HSE06 hybrid DFT predicts that Ba3Mn2O8 in R-3m has a formation energy from the elements of -2.21 eV atom⁻¹.

r2SCAN meta-GGA gives cubic PdSr₃Ba in Pm-3m, No. 221 a mean atomic volume of 46.6 Å³ per atom.

DFT (PBEsol) predicts that cubic Hg₃Te₂Cl₂ in I2₁3, No. 199 has a mean atomic volume of 29.0 Å³ per atom. As measured, it has a volume of 29.01 Å³/atom (diffraction).

r2SCAN meta-GGA gives BiCrO3 in R-3c (remark: not the ground state) a reciprocal of the direction-averaged inverse hole effective mass of 1.871 m_e and a largest local spin magnetic moment μ_spin of 2.395 μB. When BiCrO3 (C2/c) is measured, the ordered moment is 2.55 μB (for Cr, by neutron diffraction).

r2SCAN meta-GGA predicts that orthorhombic BiLiRb₂ in Cmcm, No. 63 (+1% equibiaxial strain in (001)) (remark: without LO-TO splitting) has a highest optical phonon frequency at Γ of 408 1/cm.

DFT-LDA predicts that Mg3CdTe4 in P-43m has a formation energy from the elements of -0.72 eV atom⁻¹.

HSE06 hybrid DFT gives orthorhombic iron dinitride in Pnnm, No. 58 a magnetic moment per atom of 0.00 μ_B/atom.

HSE06 hybrid DFT gives orthorhombic Sc₂S₂Se in Immm, No. 71 a formation energy from the elements of -2.09 eV atom⁻¹.

HSE06+D3(BJ) gives monoclinic InSb₃STe₅ in Pm, No. 6 a calculated smallest direct gap of 0.812 eV.

DFT-LDA gives trigonal ScLi₂RbSb₂ in P-3m1, No. 164 (remark: without LO-TO splitting) a highest optical phonon frequency at Γ of 446 1/cm.

DFT (PBEsol) predicts that monoclinic YIn₃Sb₂Te₆ in Cm, No. 8 has a density ρ of 6.206 g/cc, a mean nearest-neighbour (NN) spacing of 3.089 angstrom, a lattice constant a of 7.482 angstrom, a cell length b of 12.98 angstrom, a cell parameter along the c axis of 8.336 angstrom and an angle between the a and c axes of the conventional cell of 107.5 °.

HSE06 hybrid DFT gives orthorhombic Ni₂Sc₂Ge in Immm, No. 71 (+3% equibiaxial strain in (010)) a mean atomic volume of 16.3 Å³ per atom.

DFT-LDA gives cubic Be₄Se₃O in P-43m, No. 215 ([110] axis strained by +2%, remaining dimensions unchanged) an E(ε) − E(0) of 3.362 meV/atom and a longitudinal stress in uniaxial tension (+) or compression (−) of 3.899 GPa.

r2SCAN meta-GGA predicts that tetragonal AlAgAu₂ in P4/mmm, No. 123 has an electronic density of states near the Fermi level (within about 0.2 eV) of 0.251 states/eV per atom, a ħω_p (directional average) of 7.752 eV, an unscreened plasma energy in the basal plane of 8.090 eV, a ħω_p,c of 7.026 eV, a bulk resistivity × MFP, directional mean of 10.58 10⁻¹⁶ Ω m² and a basal-plane resistivity scaling figure of merit (ρ0λ) of 9.714 10⁻¹⁶ Ω m².

r2SCAN meta-GGA gives monoclinic lead telluride in P2₁/m, No. 11 (under an applied pressure of 1.5 GPa) a lowest optical-branch frequency at the BZ center (negative for an imaginary mode) of 25.52 1/cm.

r2SCAN+SOC predicts that La2Rh3Ge in R-3m (on the lattice of Y2Rh3Ge) has an electronic density of states near the Fermi level (within about 0.2 eV) of 0.453 states/eV per atom.

DFT-LDA predicts that Ta2MoSe4Te2 in P3m1 (-3.6% uniaxial strain along [11-20]) has an electronic density of states near the Fermi level (within about 0.2 eV) of 0.616 states/eV per atom.

r2SCAN+rVV10 predicts that trigonal Zr₃S₂Se₄ in P3m1, No. 156 has a density ρ of 4.886 g/cc, a mean nearest-neighbour (NN) spacing of 2.635 angstrom, a lattice constant a of 3.750 angstrom, a cell parameter along the c axis of 18.24 angstrom and an avg. NN distance at the Zr site (6 neighbors) of 2.650 angstrom.

DFT (PBEsol) predicts that rhombohedral AgBa₂As in R3m, No. 160 has a compression modulus of 23 GPa.

HSE06 hybrid DFT predicts that BeHgZnTe3 in Imm2 (remark: without LO-TO splitting) has a highest optical phonon frequency at Γ of 448 1/cm.

r2SCAN meta-GGA predicts that Hf2ZrIn3 in Cmmm has a lowest optical-branch frequency at the BZ center (negative for an imaginary mode) of 106.0 1/cm.

SG4 gives monoclinic SnHgCu₂SeTe₃ in Cm, No. 8 a formation energy from the elements of -0.13 eV atom⁻¹.

rSCAN predicts that hexagonal Ga₂Au₂HfLa in P-6m2, No. 187 (remark: doubtful: it includes the strain energy of another functional's geometry) has a formation energy from the elements of -0.72 eV atom⁻¹.

HSE06 hybrid DFT predicts that rhombohedral AuSr₂As in R3m, No. 160 has a calculated smallest direct gap of 0.936 eV.

HSE06 hybrid DFT gives hexagonal V₂ZrC in P6₃/mmc, No. 194 a calculated Eg of 0.00 eV.

DFT (PBEsol) predicts that rhombohedral Ga₂Al₂PBi₃ in R3m, No. 160 has a calculated Eg of 0.00 eV.

HISS+SOC predicts that SrCO3 in C2/m (on the lattice of BaCO3) has a calculated smallest direct gap of 6.466 eV.

HSE06 hybrid DFT gives monoclinic Sn₂Pb₂SeSTe₂ in Pm, No. 6 a formation energy from the elements of -0.41 eV atom⁻¹.

MS-PBEl predicts that YCuTeS in Cm has a reciprocal of the direction-averaged inverse hole effective mass of 0.309 m_e and an YCuS₂–YCuTe₂ mixing energy (P3m1 endmembers as reference) of 40.57 meV/atom.

DFT (PBEsol) gives Sr2CdSb2 in Cmc21 (+1% uniaxial strain along [001], other dimensions held) an E(ε) − E(0) of 0.341 meV/atom and a longitudinal stress in uniaxial tension (+) or compression (−) of 0.336 GPa.

DFT-LDA gives trigonal Pt₄S₂Se₅Te in P3m1, No. 156 an electronic density of states near the Fermi level (within about 0.4 eV) of 0.290 states/eV per atom.

DFT-LDA predicts that cubic SnAg₃NaSe₄ in P-43m, No. 215 has a formation energy from the elements of -0.11 eV atom⁻¹.